Q: What does PET-MAD-S 1.6+D3(BJ) (machine-learned potential) give for ZnMgSe2 in No. 187 (under uniaxial strain of +3% in the [0001] direction, other dimensions fixed) (remark: without LO-TO splitting)?
A: The highest zone-center phonon is 324 cm⁻¹.

Task: estimate the DFT-LDA result for Cu3I2ClBr6 in No. 12.
Answer: computed band gap 0.00 eV

Task: estimate the r2SCAN meta-GGA result for CoFeSc in No. 74.
Answer: magnetic moment 1.02 μB per atom

Experiment gives unstrained BiNbO4 (P-1) a volume of 13.55 Å³/atom (diffraction).
Q: What does r2SCAN meta-GGA give for BiNbO4 in Cmc21 (+2% uniaxial strain along [010])?
A: The volume is 14.1 Å³ per atom.

Task: estimate the r2SCAN meta-GGA result for InAlLa2O6 in No. 148.
Answer: volume 12.5 Å³ per atom

In the lab, SnO2 (P42/mnm) shows an electron mass of 0.3 m_e (density-of-states).
Q: What does vdW-DF3-opt1 give for SnO2 in No. 61?
A: The electron effective mass is 0.18 electron masses.

Task: estimate the r2SCAN+D3(BJ) result for C8H8OS2 in P-1 (+0.5% biaxial strain in the (001) plane).
Answer: lattice constant a 6.779 Å, lattice constant b 7.870 Å, lattice constant c 8.073 Å, density 1.565 g/cm³, mean distance to the nearest neighbour 1.213 Å and shortest distance from C to its first shell of neighbours 1.088 Å

Q: What does r2SCAN meta-GGA give for Al5GaSbAs5 in No. 25 (under +1.5% shear between [100] and [010])?
A: The hole mass (harmonic mean over directions) is 0.283 m_e, the energy relative to the unstrained cell is 0.505 meV/atom and the shear stress is 0.452 GPa.

Task: estimate the HSE06 hybrid DFT result for Al5InAs4P2 in No. 156.
Answer: computed smallest direct gap 2.451 eV

Task: estimate the optB86b-vdW result for Pt5Sn2 in P4/mmm.
Answer: formation energy -0.35 eV per atom

Q: What does PET-MAD-S 1.6 (machine-learned potential) give for TiWO4 in No. 109?
A: The elastic constant C44 is 119.5 GPa, the Poisson's ratio (Hill average) is 0.325, the longitudinal speed of sound in a polycrystal is 7.144 km/s, the transverse speed of sound in a polycrystal is 3.635 km/s and the elastic Debye temperature is 547.4 K.

Q: What does MN15-L give for Ga2AgPSe2 in No. 119?
A: The computed band gap is 1.12 eV.

Task: estimate the HSE06 hybrid DFT result for MoPO5 in No. 15 (at 6 gigapascals).
Answer: magnetic moment 0.14 μB per atom

Q: What does DFT-LDA give for In2AuPd in No. 164?
A: The formation energy is -0.39 eV per atom.

Task: estimate the HSE12 result for V2RbCsN4 in No. 216.
Answer: computed band gap 1.54 eV

Q: What does SOGGA give for Ni3AuO in Pm-3m?
A: The formation energy is -0.21 eV per atom.